First-principles data

rhombohedral GeSn3S7Se (space group R3m, No. 160) by r2SCAN meta-GGA -> ρ 4.372 g/cm3, average distance from each atom to its closest neighbor 2.506 angstrom, a 7.446 angstrom, c 17.37 angstrom, ⟨dNN⟩ (Ge site, 6-fold coordination) 2.443 angstrom
monoclinic Ni2Pd2TiHf2Sb4 (space group Pm, No. 6), at 16 gigapascals by GGA-PBEsol -> N(E) within ~0.4 eV of EF 0.382 states/eV per atom
monoclinic TiCaBr5 (space group C2/c, No. 15) by r2SCAN+D3(BJ) (remark: doubtful) -> electron band mass 2.47 m_e
orthorhombic Ga2MoSbO8 (space group Cmmm, No. 65) by PET-OMat-S (machine-learned potential) (remark: not the ground state) -> V/N 11.1 Å³/atom
CsLaS2 (space group P63/mmc) by HSE06 hybrid DFT -> theoretical minimum vertical band gap 3.646 eV
orthorhombic HfGe2SiO8 (space group Immm, No. 71) by r2SCAN meta-GGA -> V/N 9.8 Å³/atom
La2Te2S (space group R-3m), -3% biaxial strain in the (0001) plane by r2SCAN+D3(BJ) -> electron band mass 0.47 m_e
trigonal Hg2Zn2SeTe3 (space group P3m1, No. 156) by Stillinger-Weber (force field) -> C44 15.63 GPa, νH 0.337, polycrystalline longitudinal sound velocity 3.232 km/s, polycrystalline shear wave velocity 1.603 km/s, θD^el 173.2 K
cubic TaKO3 (space group Pm-3m, No. 221), -1% equibiaxial strain in (110) by MACE-MPA-0 (machine-learned potential) -> energy difference ΔE with respect to the unstrained lattice 2.948 meV atom⁻¹, average in-plane stress (σxx + σyy)/2 (tensile > 0) -3.663 GPa
In2Ga3P4Sb (space group R3m), -4.5% uniaxial strain along [11-20], other dimensions held by GGA-PBEsol -> energy difference ΔE with respect to the unstrained lattice 19.24 meV atom⁻¹, uniaxial normal stress (compression negative) -5.958 GPa
Cu3Au-type Ni3Pt by GGA-PBEsol -> N(E) within ~0.2 eV of EF 1.631 states/eV per atom, average vF 2.540 10⁵ m/s, spin polarization around the Fermi energy -61.28 %, largest atomic spin magnetic moment 0.680 μB
tetragonal Mo2N, uniaxial strain ε = +2.4% along [110] by MACE-MPA-0 (machine-learned potential) -> energy difference ΔE with respect to the unstrained lattice 4.687 meV atom⁻¹, uniaxial normal stress (compression negative) 5.113 GPa
tetragonal Zn4RhSc5 (space group P4/mmm, No. 123) by SevenNet-l3i5 (machine-learned potential) -> C44 33.54 GPa, νH 0.353, polycrystalline longitudinal sound velocity 4.648 km/s, polycrystalline shear wave velocity 2.214 km/s, θD^el 280.8 K
tetragonal Al3Ru2Nb (space group P4/mmm, No. 123), +1.12% shear deformation between [001] and [100] by HSE06 hybrid DFT -> N(E) within ~0.2 eV of EF 0.328 states/eV per atom
orthorhombic PbGe2Si5 (space group Pmm2, No. 25) by r2SCAN meta-GGA (remark: doubtful: the k-mesh, or the interpolation on it, may be too coarse) -> index of refraction n for 589 nm light 4.673
YCu2Sn2 (space group P4/nmm), -1% biaxial strain in the (001) plane by GGA-PBEsol -> N(E) within ~0.2 eV of EF 0.334 states/eV per atom, energy difference ΔE with respect to the unstrained lattice 1.499 meV atom⁻¹, average in-plane stress (σxx + σyy)/2 (tensile > 0) -1.244 GPa
hexagonal Co3ScB2 (space group P6/mmm, No. 191) by r2SCAN meta-GGA -> V/N 10.0 Å³/atom [experiment: volume = 10.27 Å³/atom (diffraction)]
trigonal WTl2F6 (space group P-3m1, No. 164) by GGA-PBEsol -> N(E) within ~0.2 eV of EF 1.655 states/eV per atom, modulus of rigidity (Hill average) 4.60 GPa, E_Hill 13.07 GPa, C11 32.32 GPa, C12 27.50 GPa, C13 25.36 GPa
hexagonal Pb2Rh3Ba (space group P6/mmm, No. 191) by GGA-PBEsol -> min. optical phonon freq. at Γ (imag. as negative) -29.14 1/cm
rock-salt YSe (space group Fm-3m, No. 225), uniaxial strain ε = -1.6% along [001] by SevenNet-l3i5 (machine-learned potential) -> V/N 23.9 Å³/atom [experiment: unstrained YSe (Fm-3m): volume = 23.76 Å³/atom (diffraction)]
orthorhombic InAuSr (space group Pnma, No. 62), +1.5% equibiaxial strain in (001) by PET-OMat-S (machine-learned potential) -> V/N 27.3 Å³/atom
trigonal Ag4CuCo3 (space group P3m1, No. 156) by HSE06 hybrid DFT -> theoretical band gap Eg 0.00 eV
shandite-type In2Ni3Se2, uniaxial strain ε = -1% along [1-100] by GGA-PBEsol -> N(E) within ~0.2 eV of EF 0.529 states/eV per atom, energy difference ΔE with respect to the unstrained lattice 0.473 meV atom⁻¹, uniaxial normal stress (compression negative) -0.881 GPa
monoclinic Mg3Cd3S2Te4 (space group Pm, No. 6) by r2SCAN meta-GGA -> ⟨dNN⟩ (Mg site, 4-fold coordination) 2.686 angstrom
orthorhombic GaAg3Sr4 (space group Pmm2, No. 25) by r2SCAN+SOC -> formation enthalpy -0.32 eV per atom
Sr2CuO3 (space group Immm) by GGA-PBEsol -> N(E) within ~0.2 eV of EF 0.118 states/eV per atom
trigonal Ga3In5Se8 (space group P3m1, No. 156), uniaxial strain ε = +1% along [11-20] by HSE06@PBE -> theoretical minimum vertical band gap 1.026 eV
tetragonal NbTiSb (space group P4/nmm, No. 129) by WC (remark: doubtful: it includes the strain energy of another functional's geometry) -> relative energy vs. the I4mm polymorph 14.19 meV atom⁻¹
SnSi5 (space group R32) by GAM (remark: without LO-TO splitting) -> highest optical phonon frequency at Γ 490 1/cm
monoclinic Hg2MgSTe2 (space group Cm, No. 8), at 2 gigapascals by GGA-PBEsol -> V/N 29.3 Å³/atom
orthorhombic NbInF5 (space group Imma, No. 74) by vdW-DF-cx -> theoretical band gap Eg 0.00 eV
rhombohedral Ni3Co3Ru2Ta2Ti2 (space group R3m, No. 160) by MACE-MPA-0 (machine-learned potential) -> formation enthalpy -0.27 eV per atom